[DFT (r2SCAN)] monoclinic intermetallic Hf2CoNi6 (C2/m, No. 12): volume = 12.5 Å³/atom
[MS1] titanium selenide (TiSe), (11-20)-oriented film, about 8 Å thick, with S for the outermost Se: work function = 3.28 eV
[HSE12s] tetragonal silver mercury iodide (Ag2HgI4) (I-42m, No. 121), (101) face, 22.6 Å film: calculated band gap = 2.57 eV; vs measured: Ag2HgI4 (I-4): band gap 2.45 eV (nanostructure, diffuse reflectance)
[optPBE-vdW] tetragonal BaPdGeSi2 (I4mm, No. 107), (100) face, 8.8 Å film (remark: doubtful): density of states within about 0.2 eV of the Fermi level = 0.393 states/eV per atom